{"compound": "ordered Cd0.25Zn0.75O", "space_group": "P-4m2", "method": "BLYP", "calculated smallest valence-to-conduction band gap at the same k-point [eV]": 0.338, "lab value": "Cd0.25Zn0.75O (alloy, P63mc): band gap = 2.46 eV (film, near-band-edge luminescence)"}
{"compound": "InCdGaF6", "space_group": "P312", "system": "+3.6% biaxial (0001) strain at constant perpendicular cell length", "method": "evGW0@r²SCAN", "calculated smallest valence-to-conduction band gap at the same k-point [eV]": 6.355}
{"compound": "GeSi2", "space_group": "I41/amd", "system": "+2% [100] uniaxial strain", "method": "sX-LDA", "calculated smallest valence-to-conduction band gap at the same k-point [eV]": 0.557}
{"compound": "BaSrW2O8", "space_group": "I-4", "method": "DFT-r2SCAN", "calculated smallest valence-to-conduction band gap at the same k-point [eV]": 5.066}